Calculated properties

YPd2Zn (Fm-3m, No. 225) by HISS → average volume per atom 18 Å³ per atom
CaSnN2 (P4/nmm, No. 129) by DSH → calculated VBM–CBM gap 1.8 eV [observed: CaSnN2 (R-3m): band gap = 2.3 eV (UV-vis diffuse reflectance)]
NaAgF2 (P63/mmc) by PBEsol+D3(BJ) → E_onset (α = 10 μm⁻¹) 4.094 eV, reflectance at 589 nm 8.390 %, 589 nm refractive index 1.815, extinction coefficient k at 589 nm 0.029, 193 nm refractive index 1.618, extinction coefficient k at 193 nm 0.762
Y4Al2O (I4/mmm, No. 139) by GGA-PBEsol → average volume per atom 23 Å³ per atom